Calculated properties

crystal & symmetry & theory & volume [Å^3/atom] & measured \\
\hline
cubic sodium tetraselenoantimonate & - & PBE & 27.1 & volume = 26.38 Å³/atom (diffraction) \\
CoSi(PO4)2 & C2 & r2SCAN & 13.6 & - \\
LaBaO2Br & Cmcm, orthorhombic & r²SCAN+D3 & 24.1 & - \\
PtLaO3 & P2_1/c, monoclinic & r2SCAN & 13.6 & - \\
Na2Se2 & P63/mmc & r2SCAN & 25.3 & - \\
La2Pt2Cd & P4/mbm & r2SCAN & 24.7 & - \\
TaBiRb2O6 & Fm-3m, cubic & r2SCAN & 13.9 & - \\
PbF2 (lead difluoride) & P6_3mc, hexagonal & HSE06 & 17.6 & PbF2 (Fm-3m): volume = 17.38 Å³/atom (diffraction) \\
TlNiO3 (thallium nickelate) & R3, rhombohedral & r2SCAN & 10.8 & TlNiO3 (P21/c): volume = 10.66 Å³/atom (diffraction) \\
Tl4Cs & I4/mmm, tetragonal & r2SCAN & 36.7 & - \\
TaBiSrBaO6 & F-43m, cubic & r2SCAN & 15.7 & - \\
RbKMg2F6 & Fm-3m & r2SCAN & 12.9 & - \\
Pt3MnGe & P4/nmm, tetragonal & PBE & 16.1 & - \\
Zr4Sm2Sr3F28 & I-42m, tetragonal & PBE0 & 14.9 & - \\
hilgardite-type Pb2B5O9I & - & r2SCAN & 13.1 & volume = 12.98 Å³/atom (293 K, diffraction) \\
CuSeCN (copper selenocyanate) & P6_3mc, hexagonal & r2SCAN & 19.5 & - \\
TiAc2SeS4 & P2_1, monoclinic & r²SCAN+rVV10 & 23.9 & - \\
AlBe2CuS4 & Pc, monoclinic & PBE & 16.5 & - \\
CdPdO3 & R-3 & r2SCAN & 12.2 & - \\
TcCl3 (technetium(III) chloride) & R-3m, rhombohedral & r²SCAN+rVV10 & 25.0 & volume = 24.70 Å³/atom (140 K, diffraction) \\
SnThN3 & Pbam, orthorhombic & r2SCAN & 15.0 & - \\
ScCrFeSi2 & P42/mmc & r2SCAN & 14.8 & - \\
Li4P2S6 (lithium hexathiohypodiphosphate) & P-31m, trigonal & r²SCAN+rVV10 & 17.2 & Li4P2S6 (P321): volume = 17.53 Å³/atom (298 K, diffraction) \\
BaFeC2O6 & C2/m, monoclinic & r²SCAN+U & 12.5 & - \\
MgZr2In7 & P4/mmm & r2SCAN & 22.4 & - \\
PaBC & I4_1/amd, tetragonal & r2SCAN & 12.8 & - \\
ordered CaIrAs0.5P0.5 & P2_1, monoclinic & r2SCAN & 20.7 & - \\
TlLaF6 & C2/m & r2SCAN & 13.0 & - \\
ZnRh2Gd & Fm-3m, cubic & PBE & 17.1 & - \\
Bi3Sm5 & P6_3/mcm, hexagonal & r2SCAN & 30.8 & - \\
Co2BaAs2 & I4/mmm, tetragonal & PBEsol & 18.8 & - \\
CuAsF7 & Imma, orthorhombic & PBE & 16.0 & - \\